Simulation summary

AlGa2P2Sb (I-4m2) / PET-OMat-S (machine-learned potential) / cell volume per atom: 23.6 Å³ per atom
Al3PAs2 (P3m1) / DFT (PBEsol) / incompressibility: 77 GPa
strontium zinc nitride (Sr2ZnN2) (I4/mmm), +2.25% (001) biaxial strain / DFT (PBEsol) / out-of-plane strain normal to (001): -0.857 %
Ti-Ru-Cu compound Ti2RuCu (P4mm) / PET-OMat-S (machine-learned potential) / GH: 60.90 GPa / Young's modulus (Voigt–Reuss–Hill average): 161.2 GPa / second-order elastic constant C11: 203.7 GPa / second-order elastic constant C12: 135.5 GPa / second-order elastic constant C13: 119.6 GPa / second-order elastic constant C33: 209.4 GPa
Li-Ga compound LiGa2 (Fm-3m) / DFT (r2SCAN) / second-order elastic constant C44: 7.88 GPa / direction-averaged ωp: 9.518 eV / direction-averaged ρλ: 7.242 10⁻¹⁶ Ω m² / Poisson's ratio νH in the Hill approximation: 0.422 / longitudinal wave velocity of the polycrystalline aggregate: 3.264 km s⁻¹ / polycrystalline transverse sound velocity: 1.198 km s⁻¹
Os (P63/mmc), +0.8% biaxial strain in the (0001) plane / DFT (PBEsol) / density of electronic states g(E) within roughly 0.2 eV on either side of the Fermi level: 0.596 states/eV per atom / Fermi-surface average of vF: 7.897 10⁵ m/s / direction-averaged ωp: 8.443 eV / in-plane Drude plasma frequency: 7.897 eV / bare c-axis plasma frequency ωp,c: 9.441 eV / direction-averaged ρλ: 5.575 10⁻¹⁶ Ω m²
CdCS3 (R-3c) / DFT (PBEsol) (remark: doubtful) / orientationally averaged effective hole mass (harmonic average): 0.882 m_0
NbHf2C2N (P3m1) / PET-OMAD-S (machine-learned potential) / lowest optical-branch frequency at the BZ center (negative for an imaginary mode): 111.1 1/cm
niobium molybdenum boride (Nb2MoB6) (R-3m) / DFT (PBE) / incompressibility: 290 GPa
wurtzite BP, +1.6% (11-20) biaxial strain / GW (G0W0 from PBE) / theoretical lowest direct bandgap: 3.409 eV [experiment: BP (F-43m): smallest direct gap 4.25 eV (film, photo- and electroreflectance)]
anatase (TiO2), +1% (001) biaxial strain / DFT (PBE) / theoretical bandgap energy: 2.03 eV [experiment: unstrained TiO2 (anatase, I41/amd): band gap 3.2 eV (bulk)]
iron arsenide (FeAs2) (Pnnm), +3% [100] uniaxial strain / DFT (r2SCAN) / effective mass of electrons: 1.17 m_0
3C-SiC, -3.6% (001) biaxial strain, out-of-plane dimension fixed / DFT (PBEsol) / effective mass of electrons: 0.28 m_0 [experiment: unstrained SiC (3C, F-43m): electron mass 0.32 m_e (conductivity)]
cesium lutetium sulfide (CsLuS2) (R-3m) / DFT (PBEsol) / second-order elastic constant C13: 26.80 GPa / second-order elastic constant C33: 100.7 GPa / second-order elastic constant C44: 29.28 GPa / Poisson's ratio νH in the Hill approximation: 0.241 / longitudinal wave velocity of the polycrystalline aggregate: 3.896 km s⁻¹ / polycrystalline transverse sound velocity: 2.276 km s⁻¹
vanadium tungsten nitride (VW3N4) (P-6m2) / DFT (PBEsol) / density of electronic states g(E) within roughly 0.2 eV on either side of the Fermi level: 0.423 states/eV per atom / GH: 210.6 GPa / Young's modulus (Voigt–Reuss–Hill average): 535.5 GPa / second-order elastic constant C11: 691.3 GPa / second-order elastic constant C12: 197.4 GPa / second-order elastic constant C13: 238.6 GPa
AlBP2 (P3m1), +1% (11-20) biaxial strain, out-of-plane dimension fixed / DFT (PBEsol) (remark: doubtful: the gap is so narrow that the bands may be inverted) / orientationally averaged effective hole mass (harmonic average): 0.402 m_0
tetragonal LaC2 (I4/mmm) / DFT (PBEsol) / density of electronic states g(E) within roughly 0.2 eV on either side of the Fermi level: 0.336 states/eV per atom / Fermi-surface average of vF: 7.353 10⁵ m/s / direction-averaged ωp: 5.758 eV / in-plane Drude plasma frequency: 5.349 eV / bare c-axis plasma frequency ωp,c: 6.500 eV / direction-averaged ρλ: 12.35 10⁻¹⁶ Ω m²
GaAl2P2As (Cm) / LDA+SOC / theoretical lowest direct bandgap: 1.565 eV
BPS4 (I-4) / BLYP / E_form: -0.29 eV per atom
zinc-blende BeSe (F-43m) / DFT (LDA) / GH: 56.14 GPa / Young's modulus (Voigt–Reuss–Hill average): 137.6 GPa / second-order elastic constant C11: 137.3 GPa / second-order elastic constant C12: 56.84 GPa / second-order elastic constant C44: 70.17 GPa
B2 CuPd (Pm-3m) / DFT (LDA) (remark: doubtful) / density of electronic states g(E) within roughly 0.2 eV on either side of the Fermi level: 0.640 states/eV per atom
NaCl-type ScSb, +0.5% (110) biaxial strain / MACE-MPA-0 (machine-learned potential) / E_strain: 0.513 meV per atom / ⟨σ∥⟩ (tension positive): 0.634 GPa
MoPt2-type Pt2V / DFT (LDA) / density of electronic states g(E) within roughly 0.2 eV on either side of the Fermi level: 0.668 states/eV per atom / Fermi-surface average of vF: 4.749 10⁵ m/s
ordered Sc0.5Ga0.5N (R-3m), +1% (0001) biaxial strain, out-of-plane dimension fixed / PET-MAD-S 1.6 (machine-learned potential) / E_strain: 3.726 meV per atom / ⟨σ∥⟩ (tension positive): 5.650 GPa
ZrNCl (R-3m), at 3 GPa / PBE+D3(BJ) / cell volume per atom: 16.3 Å³ per atom [experiment: ZrNCl (R-3m) at ambient pressure: volume 17.29 Å³/atom (diffraction)]
ordered PtGe0.5Si0.5 (P4/mmm) / DFT (LDA) / density of electronic states g(E) within roughly 0.2 eV on either side of the Fermi level: 0.481 states/eV per atom / Fermi-surface average of vF: 6.777 10⁵ m/s
mercury sulfide (Hg2S) (Pn-3m) / DFT (r2SCAN) (remark: doubtful) / density of electronic states g(E) within roughly 0.2 eV on either side of the Fermi level: 0.695 states/eV per atom
wurtzite ZnS (P63mc) / PBEsol+D3(BJ) / cell volume per atom: 18.7 Å³ per atom [experiment: volume 19.81 Å³/atom (diffraction)]
MgZnTe2 (P-4m2), -0.5% biaxial strain in the (001) plane / DFT (PBEsol) / effective mass of electrons: 0.13 m_0
TiTaC2 (P4/mmm) / MACE-MPA-0 (machine-learned potential) / E_form: -0.82 eV per atom
AlGa2P2As (Cm) / DFT (PBEsol) / E_form: -0.42 eV per atom
antifluorite K2Te / PBE+D3(BJ) / effective mass of electrons: 0.27 m_0